crystal & symmetry & case & theory & remark & result & measured \\
\hline
Mg3Mn2Ti5N10 & P-1 & - & DFT-r2SCAN & - & magnetic moment per atom 0.00 Bohr magnetons per atom & - \\
TaNi12CuZn2 & I4/mmm & - & DFT-r2SCAN & - & V/N 11.2 Å3/atom & - \\
Ba$_5$O(O$_2$)$_4$ & #12 & (101) surface plane & DFT-r2SCAN & - & surface formation energy 0.59 J/m^2 & - \\
CsLu$_9$In$_8$Se$_{18}$ & #12 & - & DFT-r2SCAN & - & V/N 28.0 Å3/atom & - \\
HfMo2 & Fd-3m & - & DFT-r2SCAN & - & formation energy from the elements -0.17 eV per atom & formation enthalpy = -19.2 kJ/mol (powder, high-temperature direct synthesis calorimetry) \\
Sn$_3$O$_4$ & #135 & - & DFT-r2SCAN & - & formation energy from the elements -1.56 eV per atom & - \\
PbSnP$_4$N$_8$ & #8 & - & DFT-HSE06 & - & calculated E$_g$ 3.83 eV & - \\
ZnCoS$_2$ & #122 & - & DFT-HSE06 & - & calculated smallest direct band-gap energy E$_g$,dir 3.31 eV & - \\
Li$_2$Ga$_2$TiGeO$_8$ & #17 & - & DFT-r2SCAN & - & ρ$_{calc}$ 4.73 g/cm³; ΔE vs. competing phases 44 meV atom⁻¹; cohesive energy E$_c$ 5.21 eV per atom & - \\
AgCdGaTe$_3$ & #8 & - & r²SCAN+rVV10 & - & formation energy from the elements -0.35 eV per atom & - \\
CuScTi10O22 & C2/m & - & r²SCAN+U & - & V/N 11.5 Å3/atom & - \\
Li8Ag32IF39 & P4 & - & DFT-r2SCAN & - & V/N 13.4 Å3/atom & - \\
BaLa$_2$SbTe$_2$ & #164 & - & r²SCAN+rVV10 & - & ρ$_{calc}$ 5.96 g/cm³; ΔE vs. competing phases 12 meV atom⁻¹; cohesive energy E$_c$ 4.92 eV per atom; DOS at E$_F$ 0.31 per eV per atom & - \\
Rh$_3$Si & #140 & - & DFT-r2SCAN & - & magnetic moment per atom 0.00 Bohr magnetons per atom & - \\
C15 ZrFe2 & Fd-3m & - & DFT-r2SCAN & - & mean formation energy of a set of vacancies 2.91 eV & - \\
ordered Mg$_{0.5}$Hg$_{0.5}$As$_2$ & #22 & (100) surface plane & DFT-r2SCAN & - & surface formation energy 0.46 J/m^2 & - \\
Ni$_3$Ir$_3$B$_5$ & #63 & - & DFT-r2SCAN & - & G 53 GPa; Young's modulus (Y) 149 GPa & - \\
Mg$_2$RhTe$_3$ & #194 & (10-16) surface plane & DFT-r2SCAN & - & surface formation energy 0.36 J/m^2 & - \\
Li$_4$Sr$_2$YAlSiN$_6$ & #8 & - & DFT-r2SCAN & - & formation energy from the elements -1.12 eV per atom & - \\
Sr11CaGdBi11Cu12S36 & Pm & - & DFT-HSE06 & - & calculated E$_g$ 2.00 eV & - \\
CuScTi$_2$S$_6$ & #149 & - & DFT-r2SCAN & - & G 32 GPa; Young's modulus (Y) 83 GPa & - \\
Na$_5$TlO$_4$ & #61 & - & DFT-r2SCAN & - & optical dielectric constant calculated with r2SCAN 3.34 & - \\
W2Pt & P4/nmm & - & DFT (LDA) & - & calculated E$_g$ 0.00 eV & - \\
TaAg$_6$Al$_2$ & #139 & - & DFT-r2SCAN & - & formation energy from the elements -0.09 eV per atom & - \\
KTi9Nb3Al2Sn2Bi2 & C2/m & - & DFT-r2SCAN & - & ρ$_{calc}$ 6.25 g/cm³; ΔE vs. competing phases 49 meV atom⁻¹; cohesive energy E$_c$ 4.56 eV per atom; DOS at E$_F$ 0.83 per eV per atom & - \\
Ag$_7$MnHfV$_7$F$_{48}$ & #12 & - & r²SCANh & the magnetic order is undecided & magnetic moment per atom 0.08 Bohr magnetons per atom & - \\
La$_3$Ti$_4$O$_{12}$ & #204 & - & DFT-r2SCAN & - & formation energy from the elements -3.56 eV per atom & - \\
Mg$_4$Mo$_2$O$_9$ & #15 & - & r²SCAN+U & - & formation energy from the elements -2.55 eV per atom & - \\
BaSc$_2$Se$_4$ & #62 & - & HSEsol & - & magnetic moment per atom 0.00 Bohr magnetons per atom & - \\
YCo & #166 & - & DFT-r2SCAN & - & G 26 GPa; Young's modulus (Y) 68 GPa & - \\
CaSmHf$_3$N$_5$ & #160 & - & DFT-r2SCAN & - & V/N 12.9 Å3/atom & - \\
ZnBe$_4$Te$_5$ & #82 & - & DFT-HSE06 & - & V/N 23.5 Å3/atom & - \\